DFT results

We ran DFT (PBEsol) on trigonal Ti₃W₃Al₂C₄ (P3̄m1) and found that its minimum optical phonon frequency ω_min at the Γ point (imaginary modes negative) is 64.52 cm-1.

When Zr5Al (Cmmm) (on the lattice of Zr5In) is calculated with DFT (PBEsol), the calculated band gap is 0.00 eV.

We ran r2SCAN meta-GGA on trigonal NaScS₂O₈ (P3̄m1) and found that its mean atomic volume is 13.0 Å³ per atom.

We ran DFT (PBEsol) on orthorhombic SiC (carborundum) (Imm2) (ε_biax = +0.8% in the (100) plane) and found that its strain energy is 2.270 meV per atom and its ⟨σ_∥⟩ (tension positive) is 4.214 GPa.

We ran DFT-LDA on Cs2TeO4 (I4/mmm) and found that its hole effective mass m_h* harmonically averaged over directions is 1.637 mₑ.

In experiments on unstrained C (Fd-3m), the volume is 5.67 Å³/atom (diffraction). When diamond (carbon) (-1.2% uniaxial deformation along [111]) is calculated with DFT-LDA, the mean atomic volume is 5.4 Å³ per atom.

When rhombohedral ordered Mg₀.₈Zn₀.₂O (R3̄m) (under 6 GPa pressure) is calculated with HSE06 hybrid DFT, the calculated E_g^dir is 5.581 eV.

We ran DFT (PBEsol) on orthorhombic ordered Ba₀.₂₅Ca₀.₇₅O (Cmmm) and found that its low-frequency dielectric constant is 42.7.